DFT results

LiBi(IO3)4 [Cc] was studied in r²SCAN+rVV10, where its V/N equals 14.8 A^3/atom.

Within r²SCAN+rVV10, CsBaBi [P6₃/mmc] is found to have a V/N of 43.1 A^3/atom.

Within r2SCAN meta-GGA, K₂NbVO₆ [Pm] is found to have a V/N of 12.5 A^3/atom.

Within r2SCAN meta-GGA, SrCuGe [P6̄m2] is found to have a V/N of 23.3 A^3/atom.

Within r²SCAN+rVV10, GaBrF [P2₁/c] is found to have a V/N of 24.0 A^3/atom.

titania [Cmmm] was studied in r2SCAN meta-GGA, where its V/N equals 11.9 A^3/atom. Experimentally, TiO2 (P42/mnm) has a volume of 10.39 Å³/atom (diffraction).

NaTlCr2O8 [I-4] was studied in r2SCAN meta-GGA, where its V/N equals 11.8 A^3/atom.

Within r2SCAN meta-GGA, CdHTeF [P6cc] is found to have a V/N of 22.8 A^3/atom.

Within r2SCAN meta-GGA, CuIn₃ [P4/mmm] is found to have a V/N of 21.5 A^3/atom.

PdPtSe₂ [Pmmm] was studied in r2SCAN meta-GGA, where its V/N equals 21.8 A^3/atom.

PbBiTe [P3m1] was studied in r²SCAN+rVV10, where its V/N equals 33.0 A^3/atom.

Within r2SCAN meta-GGA, PbLuInS4 [Pnma] is found to have a V/N of 23.0 A^3/atom.

orthorhombic perovskite sodium uranate(V) was studied in r2SCAN meta-GGA, where its V/N equals 14.1 A^3/atom. As measured, it has a volume of 14.14 Å³/atom (diffraction).

Cs₂NaInF₆ [Fm3̄m] was studied in r2SCAN meta-GGA, where its V/N equals 17.6 A^3/atom. As measured, it has a volume of 17.65 Å³/atom (diffraction).

Within r²SCAN+rVV10, zinc(II) nitrate [R3̄] is found to have a V/N of 10.7 A^3/atom.

Within r2SCAN meta-GGA, AgCu₂S₂ [P4̄2₁m] is found to have a V/N of 16.8 A^3/atom.

Within r²SCAN+rVV10, KNa2PS4 [Pmn21] is found to have a V/N of 24.0 A^3/atom.

Within r2SCAN meta-GGA, SrIrIn₅ [P4/mmm] is found to have a V/N of 24.5 A^3/atom.

Within r²SCAN+rVV10, Ba₃AgO₄F [C2/m] is found to have a V/N of 18.8 A^3/atom.

Within r2SCAN meta-GGA, LiCdInS₂ [R3m] is found to have a V/N of 22.2 A^3/atom.

Within r2SCAN meta-GGA, defect chalcopyrite cadmium thioaluminate is found to have a V/N of 22.7 A^3/atom. Measurements on it find a volume of 22.82 Å³/atom (diffraction).

Within r2SCAN meta-GGA, LaN₂ [C2/c] is found to have a V/N of 14.8 A^3/atom.

Nb₄FeBe [P4/mcc] was studied in r2SCAN meta-GGA, where its V/N equals 15.5 A^3/atom.

ZCTC [C2] was studied in r2SCAN meta-GGA, where its V/N equals 21.0 A^3/atom.

Within r²SCAN+rVV10, paratellurite (tellurium dioxide) is found to have a V/N of 14.6 A^3/atom. As measured, it has a volume of 14.70 Å³/atom (diffraction).

HgBi₂Po₄ [R3̄m] was studied in optB86b-vdW, where its V/N equals 34.8 A^3/atom.

Within r2SCAN meta-GGA, barium samarium tantalate [Pn3̄] is found to have a V/N of 15.7 A^3/atom.

SrCaN [R-3m] was studied in optB86b-vdW, where its V/N equals 25.8 A^3/atom.

Hf2NiBeSi2 [P-6m2] was studied in r2SCAN meta-GGA, where its V/N equals 14.7 A^3/atom.

Within r2SCAN meta-GGA, NaAuS₂ [Amm2] is found to have a V/N of 23.2 A^3/atom.

Within r2SCAN meta-GGA, ScFeB₄ [Cmmm] is found to have a V/N of 8.6 A^3/atom.

Within r2SCAN meta-GGA, Y4Ge2C [I4/mmm] is found to have a V/N of 23.8 A^3/atom.